Computed values

With HSE06+D3, we obtain for Na2MnGe2Se6 [I4/mcm, no. 140] (remark: D3 may have made this false) a calculated energy band gap of 2.35 eV. Experimentally, it has an optical gap of 1.93 eV (an indirect gap, at an unstated temperature, by UV-vis-NIR spectroscopy).

With HSE06 with spin-orbit coupling, we obtain for Ba2BiInSe5 [Cmc21] (on the r2SCAN+rVV10 structure) a calculated direct gap Eg^dir of 1.91 eV.

Calculations on CoSb3 [Im-3] with optB88-vdW yield a bulk elastic modulus of 83 GPa. When it is measured, the bulk modulus is 93 GPa (skutterudite).

Calculations on MgFe2O4 [Imma, no. 74] with rev-vdW-DF2 (remark: the same as without the splitting, since it is a metal in rev-vdW-DF2) yield an ω_max(Γ) with LO-TO splitting of 617 cm-1.

With HLE17, we obtain for LiH [Fm-3m] (on the r2SCAN structure) a calculated energy band gap of 4.71 eV.

Calculations on hcp Co [P63/mmc, no. 194] with OFR2 yield a volume of 10.4 Å3/atom. In experiments on it, the volume is 11.07 Å³/atom (diffraction).

With r2SCAN+rVV10, we obtain for chalcostibite CuSbS2 (remark: without LO-TO splitting) an ω_max(Γ) of 347 cm-1. Experimentally, CuSbS2 (chalcostibite, Pnma) has a highest zone-centre phonon of 335 cm⁻¹ (film, Raman).

With LAK, we obtain for cotunnite (PbCl2) a lattice parameter a of 7.792 Å, a length of lattice vector b of 4.616 Å and a unit-cell parameter c of 9.263 Å. Measurements on PbCl2 (Pnma) find a = 7.608, b = 4.525, c = 9.03 Å (on the paper's own axes).